{"formula": "Ag2NiGaF7 (silver nickel gallium fluoride)", "sg": "Imma", "xc": "PBE+U", "average volume per atom [Å^3/atom]": 14}
{"formula": "SnSi2Ge3", "sg": "P3m1", "xc": "DFT (PBE)", "ΔHf [eV atom⁻¹]": 0.1}
{"formula": "AlTaSe4 (aluminum tantalum selenide)", "sg": "P2/m", "xc": "PBE+D3(BJ)", "D(E) averaged from about 0.2 eV below to about 0.2 eV above EF [states/eV per atom]": 0.229}
{"formula": "wurtzite cadmium sulfide", "case": "(0001) in-plane biaxial strain of +0.75%", "xc": "DFT (PBE)", "average volume per atom [Å^3/atom]": 26, "lab value": "unstrained CdS (P63mc): volume = 25.12 Å³/atom (diffraction)"}
{"formula": "Zn3S2Se", "sg": "P31m", "xc": "DFT (PBEsol)", "computed Eg [eV]": 1.7}
{"formula": "SnSi5C6", "sg": "R3", "case": "uniaxial strain ε = -0.75% along [1-100]", "xc": "GFN1-xTB (tight binding)", "computed Eg [eV]": 2.8}
{"formula": "GaAlIn3N2P3", "sg": "Cm", "xc": "DFT-LDA", "computed Eg [eV]": 0.0}
{"formula": "alpha-sodium disulfide", "case": "at p = 2 GPa", "xc": "DFT-LDA", "remark": "doubtful; without LO-TO splitting", "maximum zone-center phonon frequency (no LO-TO splitting) [1/cm]": 480, "lab value": "NaS (P63/mmc) at ambient pressure: highest zone-centre phonon = 450 cm⁻¹ (powder, Raman)"}
{"formula": "strontium disilicide", "sg": "I4/mmm", "xc": "DFT (r2SCAN)", "C44 [GPa]": -10.73}
{"formula": "Al2PAs", "sg": "R3m", "case": "+1.5% biaxial strain in the (0001) plane", "xc": "HSE06@PBE", "computed Eg [eV]": 2.1}
{"formula": "lead zirconate", "sg": "Amm2", "case": "uniaxial strain ε = +1% along [010]", "xc": "DFT (PBE)", "computed Eg [eV]": 2.7}
{"formula": "YbC6 (ytterbium carbide)", "sg": "P6_3/mmc", "case": "-2.25% biaxial strain in (0001), no Poisson relaxation", "xc": "DFT (r2SCAN)", "D(E) averaged from about 0.4 eV below to about 0.4 eV above EF [states/eV per atom]": 0.293, "energy difference ΔE with respect to the unstrained lattice [meV atom⁻¹]": 29.01, "⟨σ∥⟩ (tension positive) [GPa]": -21.26}
{"formula": "intermetallic Fe2CoNi", "sg": "I-4m2", "xc": "DFT (PBEsol)", "free-carrier plasma energy in the c direction [eV]": 5.515, "mean ρ0 × λ over crystal directions [10⁻¹⁶ Ω m²]": 8.084, "ρλ perpendicular to the c-axis [10⁻¹⁶ Ω m²]": 8.130, "bulk resistivity × MFP, c direction [10⁻¹⁶ Ω m²]": 7.993}
{"formula": "WMoO6 (tungsten molybdenum oxide)", "case": "2D slab, ε_biax = -1.5% in plane", "xc": "DFT (PBE)", "remark": "doubtful", "E_vac − EF [eV]": 7.9}
{"formula": "Ti2FeS2Se2", "sg": "C2/m", "case": "at p = 20 GPa", "xc": "revPBE", "D(E) averaged from about 0.2 eV below to about 0.2 eV above EF [states/eV per atom]": 0.411}
{"formula": "NbW3Se8 (niobium tungsten selenide)", "sg": "Pmm2", "xc": "optB88-vdW", "D(E) averaged from about 0.4 eV below to about 0.4 eV above EF [states/eV per atom]": 0.258}
{"formula": "HfWO5 (hafnium tungsten oxide)", "sg": "Pm", "case": "-3% biaxial strain in (010), no Poisson relaxation", "xc": "DFT (PBEsol)", "energy difference ΔE with respect to the unstrained lattice [meV atom⁻¹]": 35.09, "⟨σ∥⟩ (tension positive) [GPa]": -13.24, "D(E) averaged from about 0.2 eV below to about 0.2 eV above EF [states/eV per atom]": 0.075}
{"formula": "bismuth selenide", "sg": "Pnma", "case": "(010) in-plane biaxial strain of -2.4%", "xc": "PBE+D3(BJ)", "average volume per atom [Å^3/atom]": 27, "lab value": "unstrained Bi2Se3 (Pnma): volume = 28.11 Å³/atom (diffraction)"}
{"formula": "SbBPAs", "sg": "R3m", "xc": "MACE-MPA-0 (machine-learned potential)", "ΔHf [eV atom⁻¹]": 0.2}
{"formula": "Sr2FeCuO6 (strontium iron copper oxide)", "sg": "Fm-3m", "case": "uniaxial strain ε = +2.4% along [111]", "xc": "DFT (PBEsol)", "average volume per atom [Å^3/atom]": 11}
{"formula": "SrHgPbSe3 (strontium mercury lead selenide)", "sg": "P-6", "xc": "DFT (PBE)", "mass density [g/cc]": 5.114, "mean NN distance [Å]": 2.917, "unit-cell edge length a [Å]": 7.556, "unit-cell parameter c [Å]": 4.809, "average of the 6 shortest interatomic distances from the Sr site [Å]": 3.134}
{"formula": "MgLuIn3Zn3", "sg": "P-4m2", "xc": "DFT (PBEsol)", "average volume per atom [Å^3/atom]": 20}
{"formula": "PbSi4C5", "sg": "R3m", "case": "(0001) in-plane biaxial strain of +2.4%", "xc": "PBE+D3", "harmonic mean of the directional hole effective masses [m_0]": 0.629, "energy difference ΔE with respect to the unstrained lattice [meV atom⁻¹]": 19.31, "⟨σ∥⟩ (tension positive) [GPa]": 10.43}
{"formula": "SnZn2GeO6", "sg": "R3", "case": "at p = 12 GPa", "xc": "DFT (PBE)", "unit-cell edge length a [Å]": 5.130, "unit-cell parameter c [Å]": 13.60, "mass density [g/cc]": 6.721, "mean NN distance [Å]": 1.939, "minimum first-shell coordination distance d_min of O [Å]": 1.880, "d_max from O to its first coordination shell [Å]": 2.223}